Computed values

Sc15GdO24 [C2] | r2SCAN (remark: the magnetic order is undecided) | net spin moment 0.17 μB per atom
W3TaHf2 [R-3m] | r2SCAN | ρ_calc 16.25 g/cm³ | decomposition energy (negative if stable) -11 meV atom⁻¹ | crystal binding energy relative to isolated atoms 7.57 eV atom⁻¹ | density of states at the Fermi level 0.40 per eV per atom
GePBr [Pnnm] | HSE06 | calculated lowest direct bandgap 2.90 eV
W7Ge2 [I4/mmm] | r2SCAN | ΔEf 0.05 eV atom⁻¹
4H-BaGeO3 [P6_3/mmc] | HSE06 | calculated lowest direct bandgap 3.20 eV
Ga4SbP3 [Pmn2_1] | HSE06 | calculated lowest direct bandgap 1.62 eV | calculated Eg^SOC 1.55 eV
Ag3SF [P-1] | r2SCAN+rVV10 | bulk modulus B0 75 GPa
AcSnGe [Cmcm], (111) surface | LDA | electron work function 3.56 eV
PbPt2Y2Sm3 [P-42m], H at an interstitial site | r2SCAN (remark: 4f moments left out) | single-atom hydrogen binding energy in the host 1.17 eV | change in cell volume induced by one extra hydrogen atom 0.3 Å^3 | change in total cell magnetisation on addition of one hydrogen atom -0.31 μB
(0001) TaSe2 surface [P-62c] | r2SCAN+rVV10 | electron work function 5.50 eV [experiment: TaSe2 (P63/mmc): work function = 5.5 eV (film, 4 layers, in-situ ultraviolet photoemission)]
GeS2 [P-3] | r2SCAN+D4 | sliding energy barrier 0.20 meV Å⁻² | barrier height for layer gliding (at the higher-barrier gap where there are two) 1.79 meV Å⁻²
AlGeSbO6 [P4_2nm] | r2SCAN | rigidity modulus 140 GPa | elastic modulus 350 GPa
WNaS4 [P2] | r2SCAN+rVV10 | ΔEf -0.76 eV atom⁻¹
AcLuS3 [Pnma] | r2SCAN+rVV10 | V/N 25.1 Å³ per atom
B23C18N23 [P-6m2] | r2SCAN | ΔEf -0.99 eV atom⁻¹
(010) Be3CdTe4 surface [Pmn2_1] | r2SCAN+rVV10 | surface energy σ 0.47 J/m^2
WP [P-6m2] | r2SCAN | ΔEf -0.43 eV atom⁻¹
SiTe2 [I4_1/a] | r2SCAN+rVV10 | ΔEf -0.02 eV atom⁻¹
(112) CoSrGe3 surface [I4mm], spin-paired calculation | r2SCAN | surface energy σ 0.96 J/m^2
Cu3YS3 [R-3], element: Cu, temperature: 600, vacancies: 4 | PET-MAD corrected by r2SCAN, by classical dynamics | log₁₀ of the copper self-diffusion coefficient (or its upper limit) from molecular dynamics with a DFT-corrected interatomic potential at 600 K with 4% of Cu sites vacant -6.72 cm²/s | log₁₀ Cu-ion conductivity (or upper bound) at 600 K with 4% Cu vacancies from MD with a DFT-corrected potential -1.68 S/cm
SnSc8BaSb4Te5 [P2/m] | r2SCAN | net spin moment 0.00 μB per atom
MoAu2O4 [I4_1/amd] | HSE06 | calculated lowest direct bandgap 3.83 eV | calculated Eg^SOC 3.25 eV | ρ_calc 5.63 g/cm³ | decomposition energy (negative if stable) 81 meV atom⁻¹
W3BaN6 [P6_3/mcm] | r2SCAN+rVV10 | ρ_calc 8.65 g/cm³ | decomposition energy (negative if stable) 280 meV atom⁻¹ | crystal binding energy relative to isolated atoms 6.09 eV atom⁻¹ | density of states at the Fermi level 0.64 per eV per atom
(011) CsRbSH2Se surface [Pm] | r2SCAN+rVV10 | surface energy σ 0.14 J/m^2